| Compound | Space group | System | measured | Method | Remark | Result |
|---|---|---|---|---|---|---|
| V₂MnO₆ | No. 12 | P = 8 GPa | - | PBE | - | largest spin moment on one atom 4.111 μB |
| Ag2MnFeO3 | P212121 | - | - | r²SCAN | - | largest spin moment on one atom 4.420 μB |
| VCr₄CuS₈ | No. 216 | -3% (001) biaxial strain | - | PBE | not the ground state | largest spin moment on one atom 2.804 μB; energy relative to the unstrained cell 13.98 meV/atom; mean in-plane stress, positive in tension -4.209 GPa |
| SnNiZr | No. 216 | lattice fixed to that of ZrPtSn | - | WC | - | largest spin moment on one atom 0.000 μB |
| CuCrO₂ | No. 166 | P = 10 GPa | CuCrO2 (R-3m) at ambient pressure: ordered moment = 2.8 μB (single crystal, for Cr, 5 K, neutron diffraction) | PBEsol | - | largest spin moment on one atom 2.326 μB |
| ZnMnO₃ | No. 155 | +1.5% (0001) biaxial strain | - | PBEsol | - | largest spin moment on one atom 2.258 μB; energy relative to the unstrained cell 4.592 meV/atom; mean in-plane stress, positive in tension 5.137 GPa |
| MnCuRbS₂ | No. 119 | -1.5% (001) biaxial strain | - | mBJ | - | largest spin moment on one atom 4.275 μB |
| LuMn6Ge6 | P6/mmm | - | ordered moment = 1.86 μB (for Mn, 300 K, neutron powder diffraction) | PBE | - | largest spin moment on one atom 2.090 μB |
| Cr₄MgO₈ | No. 216 | opposite spins on successive (001) layers | - | PBE | - | largest spin moment on one atom 1.954 μB |
| KNaNiF4 | I4mm | - | - | PW91 | - | largest spin moment on one atom 1.561 μB |
| LiNiVO4 | Imma | - | - | PBE+U | - | largest spin moment on one atom 1.770 μB |
| FeBr₂ | No. 136 | - | FeBr2 (P-3m1): ordered moment = 3.9 μB (for Fe) | r²SCAN | not the ground state | largest spin moment on one atom 3.491 μB |
| HfVO4 | Cmmm | +1.6% uniaxial strain along [100], other dimensions held | - | r2SCAN+rVV10 | - | largest spin moment on one atom 1.018 μB |
| Ta3CrFe3Ni9 | P-6m2 | - | - | PBE | - | largest spin moment on one atom 2.490 μB |
| Al₂TiLaO₆ | No. 121 | P = 1.5 GPa | - | PBE | - | largest spin moment on one atom 0.710 μB |
| Zn₂MnSiO₅ | No. 129 | - | - | r²SCAN | - | largest spin moment on one atom 4.500 μB |
| stranskiite (Zn₂CuAs₂O₈) | - | +2.25% (010) biaxial strain, out-of-plane dimension fixed | - | PBEsol | - | largest spin moment on one atom 0.591 μB; energy relative to the unstrained cell 6.596 meV/atom; mean in-plane stress, positive in tension 4.039 GPa |
| CaCrGeO5 | C2/c | - | - | r²SCAN | - | largest spin moment on one atom 2.190 μB |
| V₂SrBaO₆ | No. 194 | - | - | PBE+U | - | largest spin moment on one atom 0.920 μB |
| V₃CoLi₂O₁₀ | No. 6 | - | - | PBE+U | - | largest spin moment on one atom 2.940 μB |
| LuVMn6O12 | C2/m | - | - | r²SCAN | - | largest spin moment on one atom 3.890 μB |
| Na3CuV3O8 | P-1 | - | - | r²SCAN | - | largest spin moment on one atom 1.700 μB |
| EuK₃RbBr₆ | No. 167 | - | - | PBE+U | - | largest spin moment on one atom 6.740 μB |
| VMnKO₄ | No. 62 | - | - | r²SCAN | - | largest spin moment on one atom 4.520 μB |